Na [Im-3m, cubic] | PBEsol | B<sub>0</sub>: 8 GPa; vs observed: bulk modulus = 6.42 GPa
TaZrHfN<sub>3</sub> [P3m1, trigonal], external pressure of 10 GPa | PBE | unit cell dimension a: 3.165 Å | c-axis length: 15.43 Å | density ρ: 12.23 g/cm³ | mean distance to the closest neighbouring atom: 2.218 Å | shortest Hf nearest-neighbour distance: 2.216 Å | largest Hf–ligand distance in the first coordination shell: 2.250 Å
AlInSe<sub>3</sub> [Cm, monoclinic], fixed InAlS<sub>3</sub> cell | PBE+D3(BJ) | mean distance to the closest neighbouring atom: 2.515 Å | avg. 1NN shell distance (Se site): 2.517 Å
B2 RuSc | PBEsol | average volume per atom: 15.9 A^3/atom; vs observed: volume = 16.43 Å³/atom (diffraction)
In2AlBN4 [Cm] | rev-vdW-DF2 | calculated lowest direct band-gap energy E<sub>dir</sub>: 0.664 eV
SnTiPb<sub>2</sub>O<sub>6</sub> [P4/mmm, tetragonal] | PBEsol | single-crystal elastic constant C13: 112.3 GPa | single-crystal elastic constant C33: 293.7 GPa | single-crystal elastic constant C44: 87.98 GPa
HfMoSi [Pnma] | SevenNet-l3i5 (machine-learned potential) | average volume per atom: 16.7 A^3/atom
AuO<sub>2</sub> [Cmcm, orthorhombic] | PBE+D3(BJ) | density ρ: 9.176 g/cm³ | mean distance to the closest neighbouring atom: 1.991 Å | unit cell dimension a: 3.044 Å | lattice constant b: 10.67 Å | c-axis length: 5.103 Å | average distance from the Au site to its 4 nearest neighbors: 1.992 Å
AgCrS2 [R3m], spins alternating (10-11) planes | PBEsol | max. atomic spin moment m<sub>s</sub>: 2.642 μ_B | ΔE vs. ferromagnetic start: -20.36 meV per Cr atom; vs observed: AgCrS2 (R3m): ordered moment = 2.66 μB (for Cr, at 1.5 K, by neutron diffraction, on a powder)
Ti<sub>3</sub>SnPb<sub>2</sub>O<sub>9</sub> [P4/mmm, tetragonal], external pressure of 8 GPa | PBE | unit cell dimension a: 3.906 Å | c-axis length: 11.72 Å | density ρ: 7.622 g/cm³ | mean distance to the closest neighbouring atom: 2.112 Å | shortest Sn nearest-neighbour distance: 2.745 Å | largest Sn–ligand distance in the first coordination shell: 2.762 Å
ordered Mg<sub>0.25</sub>Zn<sub>0.75</sub>O [P3m1, trigonal], uniaxially strained by +2% along [0001] | HSE06@PBE | calculated lowest direct band-gap energy E<sub>dir</sub>: 2.930 eV; vs observed: Mg0.25Zn0.75O (alloy, wurtzite, P63mc): band gap = 3.8 eV (film, 300 K, optical absorption)
ZnO, uniaxially strained by +1.6% along [1-100] | r2SCAN+D3(BJ)-ATM | lowest optical phonon frequency at Γ (imaginary shown as negative): 91.26 cm^-1
BiGaFe<sub>6</sub> [P-6m2, hexagonal], moments aligned ferromagnetically | PBE | ΔH<sub>f</sub>: 0.15 eV per atom
Zn<sub>2</sub>MgO<sub>3</sub> [Cm, monoclinic], Cm site ordering, fraction of unlike pairs = 44% | PBE | ΔH<sub>f</sub>: -1.84 eV per atom
La4Rh3 [I-43d], +1.5% biaxial strain in the (110) plane, other dimensions held | MACE-MPA-0 (machine-learned potential) | ΔE vs. the undeformed cell: 4.921 meV per atom | avg. in-plane stress (+ = tension): 1.922 GPa
Hg3S2Se [P3m1], at 2 GPa | LDA | average volume per atom: 25.0 A^3/atom
β-BiKS<sub>2</sub> | PBE | lowest optical phonon frequency at Γ (imaginary shown as negative): 61.94 cm^-1
hexagonal perovskite NiRbCl<sub>3</sub>, -1% (0001) biaxial strain | PBEsol | lowest optical phonon frequency at Γ (imaginary shown as negative): 43.36 cm^-1
Al<sub>2</sub>B<sub>3</sub>N<sub>3</sub>P<sub>2</sub> [Cm, monoclinic], external pressure of 20 GPa | HSE03 | calculated lowest direct band-gap energy E<sub>dir</sub>: 1.995 eV
AlBN<sub>2</sub> [Amm2, orthorhombic] | r2SCAN+rVV10 | calculated lowest direct band-gap energy E<sub>dir</sub>: 3.663 eV
GeSiCSn [P3m1, trigonal] | r2SCAN | average volume per atom: 18.5 A^3/atom
ordered W<sub>0.5</sub>Mo<sub>0.5</sub>O<sub>3</sub> [Pmm2, orthorhombic], uniaxially strained by -0.75% along [001] | SevenNet-l3i5 (machine-learned potential) | average volume per atom: 14.5 A^3/atom
MoW3Te8, sheet | PBEsol | valence band maximum below the vacuum level: 4.81 eV
W4MoN5 [P-6m2], +0.5% uniaxial strain along [0001] | r2SCAN | mean strain normal to the load axis: -0.139 %
Ta3VO8 [P2/m], -2% biaxial strain in the (001) plane | r2SCAN | average DOS within approximately ±0.4 eV of the Fermi level: 0.318 states/eV per atom | spin polarisation of the electronic states near the Fermi level: 35.36 % | max. atomic spin moment m<sub>s</sub>: 2.207 μ_B | avg. in-plane stress (+ = tension): -4.455 GPa
Ni, uniaxially strained by -1.5% along [110] | PBEsol | net spin moment: 0.66 μ_B/atom; vs observed: unstrained Ni (fcc, Fm-3m): saturation moment per atom = 0.61 μB (298 K)
Pt4Ni2CuAgAl8 [Imm2], +3% biaxial strain in the (001) plane, other dimensions held | PBE | mean distance to the closest neighbouring atom: 2.637 Å | shortest Al nearest-neighbour distance: 2.592 Å | largest Al–ligand distance in the first coordination shell: 3.361 Å
ordered MoS<sub>1.75</sub>Se<sub>0.25</sub> [R3m, rhombohedral], fixed Sn<sub>4</sub>S<sub>7</sub>Se cell | PBEsol | net spin moment: 0.15 μ_B/atom
ordered Hg<sub>0.5</sub>Zn<sub>0.5</sub>S [P6<sub>3</sub>mc, hexagonal], uniaxially strained by +0.75% along [1-100] | PBE+D3(BJ) | average volume per atom: 22.3 A^3/atom
Al<sub>2</sub>LuScO<sub>6</sub> [I-42m, tetragonal] | MACE-MPA-0 (machine-learned potential) | average volume per atom: 9.7 A^3/atom
Fe [I4/mmm] | PBE | average volume per atom: 10.8 A^3/atom; vs observed: Fe (Im-3m): volume = 11.73 Å³/atom (diffraction)
NbV<sub>2</sub>TiO<sub>8</sub> [Immm, orthorhombic] | RPBE | net spin moment: 0.25 μ_B/atom